According to DFT-PBE, an AgHf2N3(11-20) slab (R-3m) (9.8 Å thick layer) has a theoretical electronic band gap of 1.79 eV.
At the HSE06@PBE level, In2Ga2BAlAs6 (Cm) shows a theoretical electronic band gap of 0.97 eV.
Measurements on InGa3N4 (alloy, P63mc) find a band gap of 2.55 eV (film, 105 nm, 295 K, optical transmission). At the optB86b-vdW level, an InGa3N4(010) slab (Cm) (8.2 Å thick layer) shows a theoretical electronic band gap of 1.12 eV.
As measured, InAs (wurtzite, P63mc) has a band gap of 0.48 eV (nanostructure, 10 K, polarized photocurrent spectroscopy). At the DFT-PBEsol level, the (10-10) surface of wurtzite InAs (P63mc) (11.2 Å film) shows a theoretical electronic band gap of 0.57 eV.